First-principles data

Compound	Space group	Theory	Result	measured
monoclinic AlInGaBAs4	Pm, monoclinic	vdW-DF-C09	atomic volume 22.0 Å³ per atom	-
full-Heusler ScPd2Sn	-	r²SCAN+SOC	atomic volume 17.5 Å³ per atom	volume = 17.19 Å³/atom (diffraction)
AgFe2IO6	R3	PBEsol	magnetic moment per atom 0.00 μB/atom	-
tetragonal Ca3AgIn2	P4/mmm, tetragonal	MACE-MPA-0 (machine-learned potential)	K0 31 GPa	-